- RbK₂TbV₂O₈ (P-3m1, no. 164): r2SCAN+rVV10 mean atomic volume 16 A^3/atom; vs experiment: volume 17.04 Å³/atom (diffraction)
- Cd4ZnO5 (R3m), (11-20) surface: r2SCAN γ_surf 0.8 J m⁻²